Calculated properties

formula & space group & system & method & remark & result & measured \\
\hline
PbHfO$_3$ & R-3 & - & PBEsol & - & volume 17 Å³ per atom & PbHfO3 (Pbam): volume = 13.97 Å³/atom (diffraction) \\
Nb6Cr2Sn & Imm2 & - & r²SCAN & - & R(589 nm) 60.63 %; n at 589 nm 3.561; k (589 nm) 3.921; n at 193 nm 1.156; k (193 nm) 2.843 & - \\
InGaTi$_5$Sb$_7$ & R3m & - & PBEsol & - & net magnetization 0.1 Bohr magnetons per atom & - \\
V$_4$MoSi$_3$C$_8$ & P3m1 & - & r²SCAN & - & volume 11 Å³ per atom & - \\
Cs2AgGeBr5Cl & I4mm & - & LDA & - & volume 29 Å³ per atom & - \\
TlGaSSe & P63mc & +2.4% uniaxial strain along [11-20] & PET-OMat-S+D3(BJ) (machine-learned potential) & - & volume 26 Å³ per atom & - \\
Zr$_4$C$_2$SbS & P-6m2 & - & r²SCAN & - & lattice constant a 3.440 Å; length of lattice vector c 13.09 Å; ρ$_{calc}$ 6.720 g/cm³; average nearest-neighbor distance ⟨d$_{NN}$⟩ 2.463 Å & - \\
Ag$_4$In$_3$Sn$_3$ & P3m1 & - & r²SCAN & - & volume 24 Å³ per atom & - \\
MoPt4 & I4/m & +2.4% biaxial strain in the (001) plane, other dimensions held & r²SCAN & - & D(E) averaged from about 0.2 eV below to about 0.2 eV above E$_F$ 0.931 states/eV per atom; energy relative to the unstrained structure 31.37 meV per atom; mean biaxial stress (tension positive) 12.87 GPa & - \\
ZrMo$_2$S$_8$ & P-3m1 & - & r2SCAN+D3(BJ) & - & volume 25 Å³ per atom & - \\
MgNi3O4 & Pm-3n & - & PBEsol & - & volume 9 Å³ per atom & - \\
ScCl$_3$ & P2$_1$/c & under an applied pressure of 8 GPa & TM & - & calculated minimum direct energy gap 2.896 eV & - \\
HfNb$_3$O$_8$ & R-3m & - & PBEsol+DMFT & - & largest long-lived d-shell local moment in the paramagnetic state 0.813 μB; largest instantaneous d-shell moment m$_{inst}$ 1.508 μB; ratio of the quasiparticle effective mass to the band mass 2.658 & - \\
CuSeO3 & P2_1/m & constrained to the AgSeO3 lattice & HSE06 & - & net magnetization 0.2 Bohr magnetons per atom & unstrained CuSeO3 (Pnma): saturation moment per atom = 0.14 μB (powder, magnetometry) \\
Nb7Ni6 & R-3m & +1% uniaxial strain along [1-100] & r²SCAN & - & D(E) averaged from about 0.4 eV below to about 0.4 eV above E$_F$ 0.995 states/eV per atom; energy relative to the unstrained structure 0.998 meV per atom; σ$_{uniaxial}$ (tensile > 0) 2.563 GPa & - \\
Ti$_6$In$_6$P$_2$N & C2/m & - & r²SCAN & - & heat of formation -0.7 eV per atom & - \\
Ba2Ge2AsP3 & C2 & +0.8% uniaxial strain along [001] & r²SCAN & - & energy relative to the unstrained structure 0.390 meV per atom; σ$_{uniaxial}$ (tensile > 0) 0.613 GPa & - \\
MgCd3S2Se2 & Fmm2 & - & PET-OMAD-S (machine-learned potential) & - & shear modulus (VRH average) 15.05 GPa; Young's modulus (Voigt–Reuss–Hill average) 41.29 GPa; Poisson's ratio ν$_H$ in the Hill approximation 0.372; polycrystalline longitudinal sound velocity 3.965 km s⁻¹; aggregate shear-wave velocity V$_S$ 1.791 km s⁻¹; Debye temperature from elastic constants 203.4 K & - \\
Nb$_3$WAl$_2$B$_2$ & P3m1 & - & TPSS & - & D(E) averaged from about 0.2 eV below to about 0.2 eV above E$_F$ 0.378 states/eV per atom & - \\
Ru6Ag6CuNi3 & Fmm2 & - & PBEsol & - & volume 14 Å³ per atom & - \\
AuCu$_4$In$_3$ & P3m1 & - & AM05 & - & D(E) averaged from about 0.2 eV below to about 0.2 eV above E$_F$ 0.350 states/eV per atom & - \\
B$_4$SbAs$_3$ & P-43m & - & SCAN+rVV10 & - & volume 15 Å³ per atom & - \\
TiCr$_2$AlC$_2$ & P6$_3$/mmc & -1% strain applied along the [0001] axis & PBEsol & - & mean strain normal to the load axis 0.329 % & - \\
C10H6O6 & C2/c & at 1.5 GPa & r2SCAN+D3(BJ) & doubtful: two programs disagree under rVV10 & length of lattice vector b 6.482 Å; length of lattice vector c 9.894 Å; shortest H–X distance (X in the first shell) 1.013 Å; (V − V$_0$)/V$_0$ -7.844 % & C10H6O6 (C2/c): a = 13.226, b = 6.747, c = 10.358 Å (296 K, X-ray diffraction, on the paper's own axes) \\